Simulation summary

With r²SCAN, we obtain for α-Sn in Fd-3m a volume of 35 Å3/atom. In the lab, Sn (Fd-3m) shows a volume of 34.19 Å³/atom (diffraction).
With r2SCAN+D3(BJ), we obtain for the neutral Mo(Zr) defect in ZrMoS4 in P-6m2 (54-atom host supercell) an avg. 1NN radial relaxation around the defect (+ outward, − inward) of -0.122 Å and a maximum displacement of a host atom from its unrelaxed position of 0.134 Å.